{"formula": "Mn3BaO4", "sg": "P21/m, monoclinic", "xc": "r²SCAN+U", "density [g/cm³]": 5.04}
{"formula": "OsBaKO4", "sg": "I4mm, tetragonal", "xc": "r2SCAN", "density [g/cm³]": 6.93, "cohesive energy (E_coh) [eV/atom]": 5.13}
{"formula": "Pd5Li4O12", "sg": "C2/c, monoclinic", "xc": "r2SCAN", "density [g/cm³]": 5.52, "E_hull (compound itself excluded from the hull) [meV/atom]": -9, "cohesive energy (E_coh) [eV/atom]": 3.95}
{"formula": "NiCo3La4", "sg": "Pmm2, orthorhombic", "xc": "PBE", "density [g/cm³]": 7.23, "E_hull (compound itself excluded from the hull) [meV/atom]": 46, "cohesive energy (E_coh) [eV/atom]": 4.71, "total DOS at the Fermi energy [per eV per atom]": 0.80}
{"formula": "SnTlCl2F", "sg": "Imm2, orthorhombic", "xc": "r²SCAN+rVV10", "formation energy [eV/atom]": -1.6}
{"formula": "HgPbO2", "sg": "C2/c, monoclinic", "case": "no spin", "xc": "r2SCAN", "mean atomic volume [Å³/atom]": 19}
{"formula": "tetragonal tin(II) oxide", "xc": "optB86b-vdW", "formation energy [eV/atom]": -1.4, "measured": "formation enthalpy = -280.7 kJ/mol (298 K)"}
{"formula": "PtK2O3", "sg": "C2/m, monoclinic", "xc": "PBE", "formation energy [eV/atom]": -1.0}
{"formula": "Mn3K2S4", "sg": "C222, orthorhombic", "xc": "PBEsol", "maximum magnetic moment on an individual atom [Bohr magnetons]": 3.45, "magnetisation μ_0M [T]": 0.31}
{"formula": "AlAuU", "sg": "Pnma, orthorhombic", "xc": "r2SCAN", "density [g/cm³]": 12.01, "E_hull (compound itself excluded from the hull) [meV/atom]": 15, "cohesive energy (E_coh) [eV/atom]": 4.59, "total DOS at the Fermi energy [per eV per atom]": 0.86}
{"formula": "MgYSi", "sg": "I4/mmm, tetragonal", "xc": "r2SCAN", "B_0 [GPa]": 73}
{"formula": "NH4Br3", "sg": "Cm", "xc": "r²SCAN+rVV10", "mean atomic volume [Å³/atom]": 17}
{"formula": "alpha-IrV", "sg": "Cmmm, orthorhombic", "xc": "PBE", "theoretical bandgap energy [eV]": 0.0}
{"formula": "Ra2SbI", "sg": "R-3m", "xc": "r²SCAN+rVV10", "density [g/cm³]": 5.91, "E_hull (compound itself excluded from the hull) [meV/atom]": -19, "cohesive energy (E_coh) [eV/atom]": 3.45}
{"formula": "vanadium monoantimonide (VSb)", "sg": "Cmcm, orthorhombic", "xc": "PBEsol", "formation energy [eV/atom]": 0.0}
{"formula": "corundum-type divanadium trioxide", "xc": "PBE", "maximum magnetic moment on an individual atom [Bohr magnetons]": 1.21, "magnetisation μ_0M [T]": 0.00, "modulus of the electron spin polarization P(E_F) [%]": 0.0, "E(lowest non-FM order) − E(FM) [meV per magnetic atom]": -23, "measured": "ordered moment = 1.2 μB (for V)"}
{"formula": "PbCl2-type tin dichloride", "xc": "G₀W₀@r²SCAN", "G0W0-corrected r2SCAN minimum direct band gap [eV]": 4.98, "minimum direct gap minus fundamental gap from G0W0 on top of r2SCAN [eV]": 0.22, "measured": "band gap = 3.9 eV (300 K, diffuse reflectance)"}
{"formula": "YSr2SbO6", "sg": "P21/c, monoclinic", "xc": "PBE", "density [g/cm³]": 5.55, "E_hull (compound itself excluded from the hull) [meV/atom]": -79, "cohesive energy (E_coh) [eV/atom]": 5.55}
{"formula": "SbAsTeS", "sg": "P21/m", "xc": "r²SCAN+rVV10", "formation energy [eV/atom]": -0.1}
{"formula": "CuNi7CoCa3", "sg": "R3m, rhombohedral", "xc": "r2SCAN", "maximum magnetic moment on an individual atom [Bohr magnetons]": 1.76, "magnetisation μ_0M [T]": 0.25, "modulus of the electron spin polarization P(E_F) [%]": 43, "E(lowest non-FM order) − E(FM) [meV per magnetic atom]": 49}
{"formula": "GaLuO3", "sg": "Pnma, orthorhombic", "xc": "r2SCAN", "formation energy [eV/atom]": -3.0}
{"formula": "ordered Ba0.5Ca0.5ZrO3", "sg": "Pmc21, orthorhombic", "xc": "HSE06", "theoretical bandgap energy [eV]": 5.1}
{"formula": "MnBiF8", "sg": "C2/m, monoclinic", "xc": "r²SCAN+U", "maximum magnetic moment on an individual atom [Bohr magnetons]": 3.15, "magnetisation μ_0M [T]": 0.00, "E(lowest non-FM order) − E(FM) [meV per magnetic atom]": -8}
{"formula": "InSn2Br5", "sg": "I4/mcm", "xc": "HSE06", "theoretical bandgap energy [eV]": 2.8}